| Formula | Space group | System | Functional | Remark | Calculated band gap [eV] | observed |
|---|---|---|---|---|---|---|
| TiVCSi | P-3m1 | -0.8% strain applied along the [0001] axis | DFT-LDA | - | 0.0 | - |
| Cs3NbO4 | Imm2 | +1.5% biaxial strain in (001), no Poisson relaxation | hybrid DFT (HSE06) | - | 4.7 | - |
| ZrV2Se4Te2 | P3m1 | spin-polarized, FM | rev-vdW-DF2 | - | 0.0 | - |
| AgPd2Zn | Fm-3m | constrained to the MgPd2Zn lattice | DFT-LDA | - | 0.0 | - |
| URuSn5 | P4/mmm | - | GAM | - | 0.0 | - |
| LaCsSe2 | R-3m | - | HISS | - | 3.2 | - |
| Nb9AsO25 | P4/n | -1.5% uniaxial strain along [110] | HSEsol | - | 3.7 | - |
| C4H8N10O8 | P-1 | at 1 GPa | r2SCAN+D3(BJ) | - | 2.8 | - |
| Ge2SeTe | - | 2D sheet, +3% uniaxial strain along the shortest lattice vector, other dimensions fixed | DFT (PBEsol) | - | 0.7 | - |
| Mo2Sn3S6Se4 | P3m1 | - | hybrid DFT (HSE06) | - | 0.0 | - |
| 4H-germanium | P63/mmc | shear strain of +3% between the [11-20] and [1-100] directions | hybrid DFT (HSE06) | - | 0.4 | - |
| lithium aluminum selenide (LiAlSe2) | Cm | - | DFT (r2SCAN) | - | 1.3 | LiAlSe2 (Pna21): band gap = 3.6 eV (powder, optical band gap) |
| LaCuSO | R3m | - | DFT (r2SCAN) | - | 2.4 | LaCuSO (tetragonal layered LaCuSO-type, P4/nmm): band gap = 3.14 eV (powder, optical absorption edge) |
| Zr4RhFe | I422 | - | DFT (PBEsol) | - | 0.0 | - |
| Ge3ZrO8 | P-42m | - | M06-SX | - | 4.0 | - |
| C8H6Se2 | P21/c | at 2 GPa | B1WC | - | 3.2 | - |
| beta-zinc pyrovanadate | - | -4.5% (001) biaxial strain | hybrid DFT (HSE06) | - | 3.7 | - |
| CsZnP | P-6m2 | -0.8% uniaxial strain along [1-100] | r2SCAN+D3(BJ) | - | 1.0 | - |
| carbon dioxide (CO2) | Pbcn | - | B1WC | - | 8.4 | - |
| HfS3 | P21/m | - | HSE06+D3 | - | 1.9 | band gap = 2.45 eV (monoclinic P2_1/m, single crystal, UV-VIS absorption) |
| HfNb3In2 | P1 | -3% biaxial strain in (001), no Poisson relaxation | hybrid DFT (HSE06) | - | 0.0 | - |
| Zr3TaAu8 | Immm | constrained to the TaNb3Au8 lattice | hybrid DFT (HSE06) | - | 0.0 | - |
| lanthanum tantalate (LaTaO4) | Pbca | +2.4% (001) biaxial strain | DD-r2SCANH | - | 5.2 | - |
| Ti2N2S | Cmc21 | -2% strain applied along the [001] axis | GW (G0W0 from r2SCAN) | doubtful: the step to a band edge, which was taken from another method's bands, may not hold here | 2.7 | - |